Simulation summary

With GGA-PBEsol, we obtain for GaAl3P4 in P3m1 (on the lattice of GaAl3As4) (remark: without LO-TO splitting) a top zone-centre optical mode of 404 cm^-1.
With LDA, we obtain for PbRhMnTi in F-43m (remark: without LO-TO splitting) a top zone-centre optical mode of 223 cm^-1.
Calculations on MoSi2-type AlAu2 (-0.5% biaxial strain parallel to (001)) with HSE12 (remark: without LO-TO splitting) yield a top zone-centre optical mode of 200 cm^-1.
Calculations on titanium(IV) oxide(B) in C2/m with GGA-PBEsol (remark: without LO-TO splitting) yield a top zone-centre optical mode of 836 cm^-1. In the lab, TiO2 (C2/m) shows a highest zone-centre phonon of 857 cm⁻¹ (nanostructure, Raman spectroscopy).
With r²SCAN, we obtain for GeTiO4 in Pmc2_1 (remark: without LO-TO splitting) a top zone-centre optical mode of 904 cm^-1.
Calculations on AuNb7 in P4/mmm (P = 16 GPa) with r²SCAN (remark: without LO-TO splitting) yield a top zone-centre optical mode of 271 cm^-1.
Calculations on L12 Pd3Ti (-1% biaxial strain parallel to (001)) with GGA-PBEsol (remark: without LO-TO splitting) yield a top zone-centre optical mode of 227 cm^-1.
With r²SCAN, we obtain for CuNiP2 in P-3m1 (remark: without LO-TO splitting) a top zone-centre optical mode of 318 cm^-1.
With rVV10, we obtain for SbNTe in P2_1/c (+2% biaxial strain parallel to (001)) (remark: without LO-TO splitting) a top zone-centre optical mode of 2287 cm^-1.
Calculations on Al2InNP2 in I-4m2 (shear strain of +1.5% between the [100] and [001] directions) with r²SCAN (remark: without LO-TO splitting) yield a top zone-centre optical mode of 497 cm^-1.
Calculations on Cu2LuLaO2S2 in P4mm with MACE-MPA-0+D3(BJ) (machine-learned potential) (remark: without LO-TO splitting) yield a top zone-centre optical mode of 490 cm^-1.
Calculations on L21 AlCo2Ti with GGA-PBEsol (remark: without LO-TO splitting) yield a top zone-centre optical mode of 352 cm^-1.
Calculations on HgNi2Sc3 in P4/mmm with SevenNet-l3i5 (machine-learned potential) (remark: without LO-TO splitting) yield a top zone-centre optical mode of 253 cm^-1.
Calculations on Rh2RuScB in P4/mmm with GGA-PBEsol (remark: without LO-TO splitting) yield a top zone-centre optical mode of 638 cm^-1.
With PET-OMat-S (machine-learned potential), we obtain for germanium disulphide in I-42d (+3% biaxial strain parallel to (001)) (remark: without LO-TO splitting) a top zone-centre optical mode of 383 cm^-1.
With PET-MAD-S 1.6+D3(BJ) (machine-learned potential), we obtain for Zn3HgS3Te in R3m (-0.8% strain applied along the [1-100] axis) (remark: without LO-TO splitting) a top zone-centre optical mode of 328 cm^-1.